Calculated properties

PBEsol run on thortveitite-type cadmium pyrovanadate finished: mean electronic relative permittivity = 4.765, long-wavelength refractive index (mean over directions) = 2.183
PBEsol run on orthorhombic GeSSe [I2_12_12_1, no. 24] finished: density = 4.044 g/cm³, mean distance to the nearest neighbour = 2.282 Å, lattice constant a = 5.586 Å, lattice constant b = 5.796 Å, lattice constant c = 9.318 Å, mean distance from Se to its 2 nearest neighbours = 2.367 Å; vs experiment: GeSSe (β): density = 3.6 g/cm³ (after shock compression)
HSE06@PBE run on trigonal Al3N4Y [P3m1, no. 156] finished: computed widest gap near the Fermi level = 3.427 eV, computed gap between filled and empty levels = 3.427 eV
PBEsol run on O2PbSn, two-dimensional (2D) nanosheet finished: formation energy = -1.19 eV/atom
PBE run on rhombohedral AlAsInP [R3m, no. 160], (11-20) face, d_slab = 6.2 Å finished: electron affinity = 4.74 eV
HSE06 run on triclinic F12MnSb2 [P-1, no. 2], two-dimensional (2D) nanosheet, 1-layer finished: computed band gap = 4.62 eV
PBE run on cubic Al12Mo [Im-3, no. 204], neutral boron interstitial defect, 26-atom supercell finished: density of states within about 0.4 eV of the Fermi level = 0.297 states/eV per atom
PBE run on wurtzite MgO [P63mc] finished: volume = 12.1 Å³/atom; vs experiment: MgO (Fm-3m): volume = 9.34 Å³/atom (diffraction)
PBEsol run on trigonal ordered Si0.5Ge0.5 [P3m1, no. 156], neutral silicon vacancy defect (site 1 of 4), Si-rich limit, 32-atom supercell (remark: doubtful: it includes the strain energy of another functional's geometry) finished: formation energy = 2.50 eV
EAM (force field) run on FeCoNi2 [Pmmm], (110) surface, 6.0 Å film finished: surface energy = 1.72 J/m2
r²SCAN run on orthorhombic BN (boron nitride) [Fmm2, no. 42], two-dimensional (2D) nanosheet, 1-layer finished: mean electron effective mass = 0.93 m_e
r²SCAN run on trigonal Mo3ReS7Te [P3m1, no. 156], neutral fluorine interstitial defect, 36-site supercell, all Δμ = 0 relative to the elemental phases (remark: doubtful: it includes the strain energy of another functional's geometry) finished: formation energy = -2.11 eV